1. Sr2LuPO6 in Fm-3m, started as C2/m: DFT (PBEsol) computed minimum direct band gap 4.933 eV
2. GaB3Sb3As in Pmm2, No. 25: DFT (PBEsol) computed minimum direct band gap 0.502 eV
3. Be2MgP2 in P-3m1, No. 164: B1WC computed minimum direct band gap 3.652 eV
4. Al4PBiSb2 in R3m, No. 160: HSE06 hybrid DFT computed minimum direct band gap 0.429 eV, harmonic mean of the directional hole effective masses 0.167 m_0
5. GaInSTe2 in Cc, No. 9, -1% biaxial strain in the (001) plane: evGW@r2SCAN computed minimum direct band gap 2.544 eV
6. Al3B2P3As2 in R3m, No. 160: HSE06 hybrid DFT computed minimum direct band gap 1.351 eV
7. Pb2Cd2STe3 in P3m1, No. 156, on the lattice of Cd2Hg2STe3: DFT (PBEsol) computed minimum direct band gap 0.869 eV
8. monoclinic CaGe2O5: HSE06 hybrid DFT computed minimum direct band gap 4.652 eV
9. ZnMgO2 in I4_1/amd, No. 141: DFT-LDA computed minimum direct band gap 3.454 eV [observed: ZnMgO2 (alloy, P63mc): band gap 4.5 eV (film)]
10. GaAg3P2O8 in C2/m, No. 12, on the lattice of Na3GaP2O8: r2SCANh computed minimum direct band gap 3.512 eV
11. InGa5PSb5 in Pmm2: HSE06 hybrid DFT computed minimum direct band gap 0.575 eV, harmonic mean of the directional hole effective masses 0.090 m_0
12. scheelite-type WBaO4, started as I41/a: r2SCAN meta-GGA computed minimum direct band gap 5.165 eV
13. Cd2OSe in I-42d, No. 122: HSE06 hybrid DFT computed minimum direct band gap 0.833 eV
14. AgLiO2 in C2/c, No. 15: HSEsol+SOC computed minimum direct band gap 2.969 eV, harmonic mean of the directional hole effective masses 1.700 m_0
15. AlAuSe2 in R-3m, No. 166, on the lattice of AuAlS2: HSE06 hybrid DFT computed minimum direct band gap 2.884 eV
16. Cs4Zn2SnSi in Amm2: LC-ωPBE+SOC computed minimum direct band gap 4.632 eV
17. ZnCdMg2Se4 in P-4m2, No. 115: HSE06 hybrid DFT computed minimum direct band gap 2.633 eV, harmonic mean of the directional hole effective masses 0.444 m_0
18. Ca2NF in R-3m, No. 166: DFT-LDA computed minimum direct band gap 2.161 eV
19. Al5GaN6 in P3m1, No. 156, -2% uniaxial strain along [0001]: DD-RSH-CAM computed minimum direct band gap 5.491 eV
20. BaVAsO6 in P312: evGW0@PBEsol computed minimum direct band gap 3.805 eV
21. YCO in C2/m, No. 12, on the lattice of LaCO: DFT (PBEsol) computed minimum direct band gap 3.640 eV
22. CaBa2Te3 in P-3m1, No. 164: LC-ωPBE computed minimum direct band gap 7.588 eV
23. pyrite-type SnO2 in Pa-3, +1% uniaxial strain along [111]: DFT-LDA computed minimum direct band gap 1.007 eV [observed: unstrained SnO2 (rutile, P42/mnm): band gap 3.8 eV (powder, UV-vis-NIR diffuse reflectance)]
24. Zn3Be2Se4Te in R3m, No. 160, -3% biaxial strain in the (11-20) plane, other dimensions held: r2SCAN meta-GGA computed minimum direct band gap 2.262 eV
25. AlGa3Sb2P2 in Cmm2, No. 35: MS1 computed minimum direct band gap 0.557 eV
26. Pb4Sr2Te5S in C2/m, No. 12: HSE06 hybrid DFT computed minimum direct band gap 1.773 eV
27. Sn4GeSe5 in I4, No. 79: HSE06 hybrid DFT computed minimum direct band gap 0.617 eV
28. OsThH6 in R-3m, No. 166: r2SCAN+SOC computed minimum direct band gap 2.768 eV
29. SnCa2O4 in Pbam, No. 55: HSE06 hybrid DFT computed minimum direct band gap 4.569 eV [observed: band gap 5.05 eV]
30. SiP in P-3m1, No. 164: HSE12s computed minimum direct band gap 2.597 eV [observed: SiP (Cmc21): band gap 1.71 eV]
31. Ta2SrBa3O9 in P-3m1, No. 164, +2.4% biaxial strain in the (10-10) plane, other dimensions held: HSE06 hybrid DFT computed minimum direct band gap 5.048 eV, energy difference ΔE with respect to the unstrained lattice 11.50 meV/atom, direction-averaged in-plane stress σip (positive for tension) 4.609 GPa
32. AlInPAs in Pmm2, No. 25, +1% biaxial strain in the (001) plane: DFT (PBEsol) computed minimum direct band gap 1.009 eV